LDA run on α-CoI2 in No. 164 (remark: not the ground state) finished: net moment = 0.33 μB per atom
PBE+U run on Fe7MnBi4O18 in No. 1 finished: net moment = 0.03 μB per atom
r2SCAN+rVV10 run on RuRhCo2 in Cmmm, +0.8% biaxial strain in the (001) plane finished: net moment = 1.56 μB per atom
r2SCAN run on VTi2KF10 in No. 43 finished: net moment = 0.28 μB per atom
r2SCAN run on PtNi in No. 187 finished: net moment = 0.58 μB per atom [experimental value: Ni0.5Pt0.5 (alloy, Fm-3m): saturation moment per atom 0.22 μB (average moment per atom)]
PBE+U run on Fe2Na2RbF7 in No. 139 finished: net moment = 0.00 μB per atom
r2SCAN run on Ta2Cr2BaO9 in No. 36 finished: net moment = 0.43 μB per atom
LDA run on SnNiTi in No. 38 finished: net moment = 0.07 μB per atom
LDA run on Mn2PCl in P3m1, spins ferromagnetic finished: net moment = 1.49 μB per atom
PBE run on Ni5Pt3CoFe3 in No. 25, (001) biaxial strain, ε∥ = +3%, ε⊥ = 0 finished: net moment = 1.28 μB per atom
PBE run on NiMnP in No. 189, under biaxial strain of +0.8% in the (11-20) plane finished: net moment = 0.79 μB per atom
PBE run on Mn2Sb in No. 129, applied [001]–[110] shear of +2.25% (remark: not the ground state) finished: net moment = 1.67 μB per atom [experimental value: unstrained Mn2Sb (P4/nmm): saturation moment per atom 0.627 μB (0 K, absolute saturation)]
PBEsol run on Al2Co3Mn3 in No. 115 finished: net moment = 1.21 μB per atom
r2SCAN run on NiCoFe2B4 in No. 6 (remark: doubtful) finished: net moment = 0.29 μB per atom
PBE run on VTaO4 in No. 113, FM ordering finished: net moment = 0.33 μB per atom
PBEsol run on Ru2CaSrO6 in No. 121 finished: net moment = 0.31 μB per atom
PBEsol run on CrTiCa2O6 in No. 123, under 4 GPa finished: net moment = 0.20 μB per atom
rSCAN run on AlAg2Co2As in No. 156 (remark: doubtful) finished: net moment = 0.37 μB per atom
PBE+rVV10L run on MnZnSSe in No. 160 finished: net moment = 0.00 μB per atom
WC run on MnSb2Se2Te2, free-standing 2D crystal finished: net moment = 0.71 μB per atom
WC run on ilmenite FeTiO3 finished: net moment = 0.80 μB per atom
WC run on Pd2CoFe in No. 47 finished: net moment = 1.40 μB per atom
PBEsol run on NaCl-type NdS, -2.4% strain applied along the [001] axis finished: net moment = 1.87 μB per atom
r2SCAN run on V3MoO6 in R3, +0.8% biaxial strain in the (0001) plane (remark: doubtful) finished: net moment = 0.30 μB per atom